Calculated properties

KCu3O2 (P2)
functional: PBEsol
elastic Debye temperature: 206.2 K

In5NAs3Sb (R3m), pressurized to 0.5 GPa
functional: PBEsol
remark: without LO-TO splitting
highest zone-center phonon: 497 cm⁻¹

titanium monosulfide (P63/mmc)
functional: SCAN+rVV10
formation energy: -1.65 eV per atom
observed: formation enthalpy -269 kJ/mol, or -1.39 eV/atom (hexagonal, 298 K)

barium hexafluoroiridate(IV) (R-3m), under biaxial strain of +1.5% in the (11-20) plane
functional: PBEsol
density of states within about 0.2 eV of the Fermi level: 0.936 states/eV per atom
spin polarisation near the Fermi level: -98.07 %
largest spin moment on one atom: 0.550 μB
energy relative to the unstrained cell: 1.742 meV/atom
mean in-plane stress, positive in tension: 1.172 GPa

Ti2LiSb3 (P-4m2)
functional: r2SCAN
resistivity from phonons at 300 K (in the basal plane): 75.67 μΩ cm
resistivity from phonons at 300 K (along c): 167.7 μΩ cm
electron-phonon coupling constant λ: 0.435
electrons' mean free path at 300 K: 3.430 nm

silver telluride (P212121)
functional: HISS
volume: 23.5 Å³ per atom
observed: Ag2Te (P21/c): volume 22.58 Å³/atom (295 K, diffraction)

Cs2KCo3Se6 (C2/m)
functional: PET-OMat-S (machine-learned potential)
shear modulus (Hill average): 24.05 GPa
Young's modulus (Hill average): 61.29 GPa
highest zone-centre vibration of the computed cell: 249.4 cm⁻¹
energy of mixing from KCoSe2 and CsCoSe2 in the R-3m structure: 8.012 meV/atom
Poisson's ratio (Hill average): 0.274
longitudinal speed of sound in a polycrystal: 3.710 km/s

Cu2CdSnSSe3 (Cm)
functional: PBEsol
elastic Debye temperature: 234.2 K

FeGa (Cmcm)
functional: PBEsol+SOC
remark: not the ground state
magnetic moment: 0.95 μB per atom

SrPtGe3 (I4mm), in the SrNiGe3 lattice
functional: LDA
density of states within about 0.2 eV of the Fermi level: 0.285 states/eV per atom

CdAl4P4Te (R3m)
functional: PET-OMAD-S (machine-learned potential)
lowest optical phonon at the zone centre (negative if imaginary): 31.89 cm⁻¹

orthorhombic CsPbBr3 (Pnma), +0.8% uniaxial strain along [001]
functional: PET-OMat-S (machine-learned potential)
volume: 40.6 Å³ per atom
observed: unstrained CsPbBr3 (Pnma): volume 39.83 Å³/atom (diffraction)